Simulation summary

When TiTaW2Co12 (#38) (-1.5% equibiaxial strain in (001)) is calculated with PET-OMat-S (machine-learned potential), the strain energy per atom is 8.039 meV/atom and the direction-averaged in-plane stress σip (positive for tension) is -7.415 GPa.
We ran DFT-LDA on gamma-CuTi-type ZrAg and found that its calculated E_gap is 0.00 eV.
When HfTaN2 (P-6m2) is calculated with DFT (PBEsol), the average volume per atom is 10.9 Å³ per atom.
We ran DFT (PBEsol) on TiSiO4 (#65) (-2.25% equibiaxial strain in (010)) and found that its calculated direct gap Eg,dir is 1.036 eV.
When Ru5Rh (P-3m1) (-2.4% biaxial strain in the (0001) plane) is calculated with PET-OMat-S (machine-learned potential), the average volume per atom is 13.3 Å³ per atom.
When Mg2SnZnO4 (#107) (at p = 4 GPa) is calculated with DFT (PBE), the calculated E_gap is 1.78 eV.
When W3AlC2 (P63/mmc) is calculated with BLYP, the calculated E_gap is 0.00 eV.
As measured, unstrained InGaP2 (alloy, F-43m) has a highest zone-centre phonon of 372 cm⁻¹ (infrared transmission). When InGaP2 (P-4m2) (on the lattice of InGaAs2) is calculated with DFT-LDA (remark: without LO-TO splitting), the highest optical phonon frequency at Γ is 300 cm^-1.
When Ru3IrCo3 (#156) is calculated with PET-OMat-S (machine-learned potential), the Hill shear modulus is 131.9 GPa, the Hill-averaged Young's modulus is 334.9 GPa, the elastic stiffness constant C11 is 448.0 GPa, the elastic stiffness constant C12 is 155.1 GPa, the elastic stiffness constant C13 is 133.7 GPa and the elastic stiffness constant C33 is 437.6 GPa.
When IrPdNi2Si4 (#6) is calculated with PET-OMat-S (machine-learned potential), the average volume per atom is 13.6 Å³ per atom.
In experiments on SiC (phase not stated), the formation enthalpy is -65.3 kJ/mol (298 K). When SiC (#156) is calculated with DFT (PBE), the formation enthalpy is -0.27 eV per atom.
When stannite Cu2CdSnTe4 (+2.4% equibiaxial strain in (001)) is calculated with PET-OMAD-S (machine-learned potential), the average volume per atom is 30.0 Å³ per atom.
We ran MACE-MPA-0 (machine-learned potential) on InGa3N3Sb (#25) and found that its average volume per atom is 16.0 Å³ per atom.
When GeSi3 (C2/m) (-0.75% uniaxial strain along [100]) is calculated with HSE06@PBE, the calculated direct gap Eg,dir is 1.458 eV.
We ran DFT (PBEsol) on a 2D sheet of LiNbCl6 and found that its me* is 2.06 m₀.
We ran DFT (PBEsol) on SrLa2Cu2O6 (#139) ([100] axis strained uniaxially by -1%) and found that its density of states within about 0.4 eV of the Fermi energy is 0.165 states/eV per atom, its strain energy per atom is 0.987 meV/atom and its uniaxial stress σ (positive in tension) is -2.292 GPa.
When SnSi5C6 (#156) is calculated with HSE06@PBE, the calculated E_gap is 1.57 eV.
We ran DFT (PBE) on ordered Sn0.5Ge0.5Se (#8) (remark: doubtful: it includes the strain energy of another functional's geometry) and found that its formation enthalpy is -0.33 eV per atom.
We ran DFT-LDA on Zr3CN (#161) (+2.4% equibiaxial strain in (0001)) and found that its density of states within about 0.2 eV of the Fermi energy is 0.774 states/eV per atom, its strain energy per atom is 20.34 meV/atom and its direction-averaged in-plane stress σip (positive for tension) is 9.213 GPa.
We ran HSE06 hybrid DFT on Sc2InGaO6 (#8) and found that its calculated E_gap is 4.51 eV.
We ran WC on Hf2Zr3O10 (R-3m) and found that its calculated direct gap Eg,dir is 3.587 eV.
We ran MACE-MPA-0 (machine-learned potential) on Zn2TiSiO6 (#146) (remark: without LO-TO splitting) and found that its highest optical phonon frequency at Γ is 770 cm^-1.
Experiment gives unstrained TiO2 (anatase, I41/amd) a highest zone-centre phonon of 639 cm⁻¹ (powder, Raman). When anatase TiO2 ([001] axis strained uniaxially by +2%) is calculated with GFN1-xTB (tight binding) (remark: without LO-TO splitting), the highest optical phonon frequency at Γ is 542 cm^-1.
When CuBr (F-43m) is measured, the C11 is 43.5 GPa, the C12 is 34.9 GPa and the C44 is 14.7 GPa. We ran DFT (PBE) on zinc-blende CuBr and found that its Hill shear modulus is 11.67 GPa, its Hill-averaged Young's modulus is 32.09 GPa, its elastic stiffness constant C11 is 51.50 GPa, its elastic stiffness constant C12 is 38.65 GPa and its elastic stiffness constant C44 is 17.39 GPa.